First-principles data

## BeZn2Ge3As6 (C2, #5)
PBEsol results
volume: 21.4 Å³/atom

## Zn6S4SeTe (P3m1, #156)
MS-PBEl results
volume: 21.9 Å³/atom

## yttrium sesquisulfide (C2/c, #15)
PBEsol results
volume: 24.9 Å³/atom
observed: Y2S3 (P21/m): volume 23.57 Å³/atom (293 K, diffraction)

## Li3SbSeS3 (Cm)
vdW-DF3-opt2 results
volume: 22.3 Å³/atom

## ε-titanium(II) oxide, (0001) biaxial strain, ε = +1.5%
PBEsol results
volume: 10.3 Å³/atom
observed: unstrained TiO (Fm-3m): volume 9.11 Å³/atom (diffraction)

## RaBi2O6 (P-31m, #162)
PET-MAD-S 1.6 (machine-learned potential) results
volume: 17.8 Å³/atom

## LaCo4Al3 (R-3m, #166)
optB88-vdW results
volume: 14.8 Å³/atom

## Ba2Ni3 (P-3m1, #164)
LDA results
volume: 25.5 Å³/atom

## CdCuOS (P4/nmm, #129)
r2SCAN results
volume: 16.2 Å³/atom

## Nb2PdSi2 (Immm, #71), [100] axis strained uniaxially by +1.5%
PBEsol results
volume: 15.1 Å³/atom

## Hf3Ru6InGa2 (Immm, #71)
HSE06 results
volume: 15.6 Å³/atom

## Mg3RhGa2 (Immm, #71), [100] axis strained uniaxially by -1%
r2SCAN results
volume: 17.8 Å³/atom

## Cu2Ag3 (C2/m, #12)
HSE06 results
remark: doubtful: it relaxed to a cell whose proportions differ from the given one's by over 8%
volume: 15.5 Å³/atom

## B4P2AsSb (P3m1, #156)
CAM-B3LYP results
volume: 13.6 Å³/atom

## LaCa4Mg (P4/mmm, #123)
r2SCAN results
volume: 38.6 Å³/atom

## Rb2TlPO4 (I-42m, #121)
AM05 results
volume: 19.9 Å³/atom